{"formula": "Li₃AuS₂", "sg": "Ibam", "xc": "r2SCAN+rVV10", "volume per atom [Å3/atom]": 16.8, "lab value": "volume = 17.04 Å³/atom (153 K, diffraction)"}
{"formula": "Rb2AlS2I", "sg": "Ama2", "xc": "HSEsol", "volume per atom [Å3/atom]": 37.3}
{"formula": "La₂ThGeSe₃", "sg": "Cc", "xc": "r2SCAN+rVV10", "volume per atom [Å3/atom]": 26.2}
{"formula": "pyrite-type CdSe₂", "xc": "r²SCAN", "volume per atom [Å3/atom]": 24.8}
{"formula": "Hf₂ZrO₆", "sg": "Pmn2₁", "xc": "r²SCAN", "volume per atom [Å3/atom]": 11.2}
{"formula": "CrTiV2O6", "sg": "R3", "xc": "r2SCAN+rVV10", "volume per atom [Å3/atom]": 9.9}
{"formula": "RbCu2Br3", "sg": "Cmcm", "xc": "r2SCAN+rVV10", "volume per atom [Å3/atom]": 27.1}
{"formula": "Cs2CdSn", "sg": "Cmcm", "xc": "r2SCAN+rVV10", "volume per atom [Å3/atom]": 44.9}
{"formula": "RbNa₂FeF₆", "sg": "Fm-3m", "xc": "r2SCAN+U", "volume per atom [Å3/atom]": 18.1}
{"formula": "LaSc(BO₃)₂", "sg": "R-3", "xc": "PBE", "volume per atom [Å3/atom]": 12.1}
{"formula": "K₂Pb₂Se₃", "sg": "C2/c", "xc": "r2SCAN+rVV10", "volume per atom [Å3/atom]": 34.5}
{"formula": "Cs₂Ge₂I₃Br₃", "sg": "R3m", "xc": "r2SCAN+rVV10", "volume per atom [Å3/atom]": 38.8}
{"formula": "OH₂I₂Cl", "sg": "C2", "xc": "r2SCAN+D4", "volume per atom [Å3/atom]": 23.5}
{"formula": "Tl4InAs3", "sg": "P1", "case": "no spin", "xc": "r2SCAN+rVV10", "volume per atom [Å3/atom]": 28.1}
{"formula": "Cs₃Au₃P₂", "sg": "R-3m", "xc": "r2SCAN+rVV10", "volume per atom [Å3/atom]": 31.2}
{"formula": "Na2Cd", "sg": "Ibam", "xc": "r2SCAN+rVV10", "volume per atom [Å3/atom]": 30.1}
{"formula": "Zr₂Cu₃Be", "sg": "P6₃/mmc", "xc": "r²SCAN", "volume per atom [Å3/atom]": 14.4}
{"formula": "YPdGe", "sg": "Imm2", "xc": "r²SCAN", "volume per atom [Å3/atom]": 19.4}
{"formula": "CaZrO3", "sg": "R-3", "xc": "HSE06", "volume per atom [Å3/atom]": 13.6, "lab value": "CaZrO3 (Pm-3m): volume = 12.99 Å³/atom (diffraction)"}
{"formula": "Cs₃AgCl₄", "sg": "C2", "xc": "r²SCAN", "volume per atom [Å3/atom]": 32.9}
{"formula": "Ti3O4F4", "sg": "C2", "xc": "r2SCAN+rVV10", "volume per atom [Å3/atom]": 11.3}
{"formula": "YSbOI", "sg": "R3m", "xc": "r²SCAN", "volume per atom [Å3/atom]": 28.2}
{"formula": "RbBaAlF₆", "sg": "F-43m", "xc": "HSE06", "volume per atom [Å3/atom]": 15.6}
{"formula": "Mn₁₉O₂₀", "sg": "I222", "xc": "r2SCAN+U", "volume per atom [Å3/atom]": 13.4}